Computed values

formula & symmetry & system & theory & remark & result & observed \\
\hline
monoclinic Cu2GeS3 & Cc & - & r²SCAN & - & volume per atom 18.3 Å3/atom & - \\
TeSe & P3221 & - & r²SCAN & - & electronic dielectric constant 15.59 & - \\
Sc(CN2)F & Pmmm & - & r²SCAN & without LO-TO splitting & ω$_{max}$(Γ) 2093 cm^-1 & - \\
2H-tin disulfide & P$\bar{3}$m1, No. 164 & temperature: 600, carriers: electrons, doping: 20 & r2SCAN's bands with HSE06's correction to the gap (with spin-orbit coupling) & - & calculated E$_{gap}$ with SO coupling 2.31 eV & SnS2 (P-3m1): band gap 2.31 eV \\
NaLiS & P4/nmm, No. 129 & - & HSE06+D3 & - & calculated E$_g$ 4.70 eV & - \\
NaZr$_2$H$_3$O$_3$ & R3m, No. 160 & - & r2SCAN+rVV10 & - & ΔE$_f$ -1.97 eV atom⁻¹ & - \\
NaBiSn$_2$Te$_4$ & P2/m, No. 10 & - & r2SCAN+rVV10 & - & ΔE$_f$ -0.43 eV atom⁻¹ & - \\
HfTaSe & P4/nmm & - & r2SCAN+rVV10 & - & ΔE$_f$ -0.87 eV atom⁻¹ & - \\
LuY(BO3)2 & R-3 & - & r²SCAN & - & ΔE$_f$ -3.33 eV atom⁻¹ & - \\
ThBeSi & P-6m2 & - & r2SCAN+rVV10 & - & volume per atom 19.0 Å3/atom & - \\
NaAlBr$_4$ (sodium tetrabromoaluminate) & Cmcm, No. 63 & - & r2SCAN+rVV10 & - & lowest optical phonon frequency 14 cm^-1; top of the phonon spectrum at Γ with the LO–TO correction applied 440 cm^-1; ν(Na) for oscillation in unison with its own images 107 cm^-1 & - \\
SnBrCl & P3m1, No. 156 & - & r²SCAN & - & volume per atom 33.6 Å3/atom & - \\
Li$_3$MgPd$_2$Ge$_2$ & R$\bar{3}$m, No. 166 & - & r²SCAN & - & density ρ 5.67 g cm⁻³; decomposition energy ΔE$_d$ (compound minus competing phases) 39 meV per atom; cohesive energy of the solid 3.31 eV atom⁻¹; electronic DOS g(E$_F$) 0.37 per eV per atom & - \\
orthorhombic bismuth selenide & - & gap: G0W0, wavelength: 589, thickness: 500 & G0W0@r2SCAN (with r2SCAN's spin-orbit coupling added) & - & calculated E$_{gap}$ with SO coupling 1.06 eV; calculated lowest direct gap minus fundamental gap (SOC included) 0.00 eV & Bi2Se3 (tetradymite, R-3m): band gap 0.27 eV (298 K) \\
Cd$_2$ZnTeO$_6$ & R3, No. 146 & - & r2SCAN+rVV10 & - & total magnetic moment per atom 0.00 Bohr magnetons per atom & - \\
Th$_3$AlC & Pm$\bar{3}$m, No. 221 & - & r²SCAN & - & calculated E$_g$ 0.00 eV & - \\
Cu2Ga2Te3S & C2 & - & r2SCAN+rVV10 & - & ΔE$_f$ -0.39 eV atom⁻¹ & - \\
ZrSi2-type titanium digermanide & - & compare: mixture & DFT-LDA & - & LDA equilibrium volume 15.26 Å3/atom; energy of formation ΔE$_f$ (DFT-LDA) -0.514 eV atom⁻¹ & TiGe2 (Fddd): volume 15.97 Å³/atom (diffraction) \\
CsIn(CO$_3$)$_2$ & R$\bar{3}$, No. 148 & - & HSE & - & calculated E$_g$ 5.26 eV & - \\
WO3 & Ima2 & - & HSE & - & calculated E$_g$ 3.00 eV & WO3 (phase not stated): band gap 2.6 eV (direct) \\
HfZrB$_2$ & Amm2, No. 38 & - & PBEsol with the coupling to phonons & - & Sommerfeld coefficient 9.49 mJ/(mol K²) & - \\
Ir$_5$Zn$_2$GeB$_2$ & P4/mbm, No. 127 & - & r²SCAN & - & density ρ 15.52 g cm⁻³; decomposition energy ΔE$_d$ (compound minus competing phases) 36 meV per atom; cohesive energy of the solid 5.76 eV atom⁻¹; electronic DOS g(E$_F$) 0.12 per eV per atom & - \\
Na$_3$Li$_4$Zn$_3$Cl$_{13}$ & P6$_3$, No. 173 & - & GGA-PBEsol & - & total magnetic moment per atom 0.00 Bohr magnetons per atom & - \\
RbNbS2 & R3m & - & r2SCAN+rVV10 & or more & effective electron mass m$_n$* in the direction of largest mass 50 m_0 & - \\